DFT results

hexagonal InHf₄C₂As (space group P6̄m2), (112̄0) face, d_slab = 6.7 Å by r2SCAN+SOC -> DOS near EF (about ±0.2 eV) 0.533 states/eV per atom
tetragonal Al₄NiCoRu₂ (space group I4/mmm), (1 0 0) face, d_slab = 8.3 Å by r2SCAN -> DOS near EF (about ±0.2 eV) 0.651 states/eV per atom
monoclinic CdPb₂SeTe₂ (space group C2/m), (1 1 0) face, d_slab = 8.3 Å by TM -> computed smallest direct gap 1.515 eV
tetragonal InAu₂Pd (space group I4̄m2), (1 0 0) face, d_slab = 10.3 Å by r2SCAN (remark: doubtful) -> DOS near EF (about ±0.2 eV) 0.434 states/eV per atom
monoclinic GaAgSeSO₈ (space group Cm) by MS2 (remark: doubtful: it includes the strain energy of another functional's geometry) -> excess enthalpy over a mechanical mixture of C2/m AgGaSe₂O₈ and C2/m AgGaS₂O₈ 6.328 meV atom⁻¹
rhombohedral Zn₃Cd₂Te₅ (space group R3m), neutral missing Cd atom (site 1 of 2), relative to the pure elements, supercell of 40 atoms by OFR2 (remark: doubtful: it includes the strain energy of another functional's geometry) -> E_f 2.49 eV
Zr2Co2Al (space group Immm) by PBEsol -> formation energy -0.49 eV per atom
monoclinic SnPbSTe (space group P2₁/m) by HSE06 -> cell volume per atom 29.7 Å3/atom
gamma-Mg₂GeO₄, Se-for-O substitution, on 1 of 32 sublattice sites by r2SCAN50 -> computed maximum bandgap in the neighbourhood of the Fermi energy 6.710 eV, computed energy gap between occupied and unoccupied states 6.710 eV [measured: Mg2GeO4 (spinel, Fd-3m): optical gap 5.1 eV (film, spectroscopic ellipsometry)]
TlPO4 (space group Cmcm) by r2SCAN -> unit cell dimension a 5.441 Å, lattice parameter b 8.095 Å, cell length c 7.151 Å [measured: a = 5.395, b = 8.01, c = 7.071 Å (diffraction, on the paper's own axes)]
hexagonal V₂ScB₆ (space group P6/mmm) by HSEsol -> DOS near EF (about ±0.4 eV) 0.250 states/eV per atom
CrB-type ZrSi, Sn-for-Si substitution, on 1 of 12 sublattice sites by optB88-vdW (remark: doubtful: it includes the strain energy of another functional's geometry) -> substitution energy E_sub 1.45 eV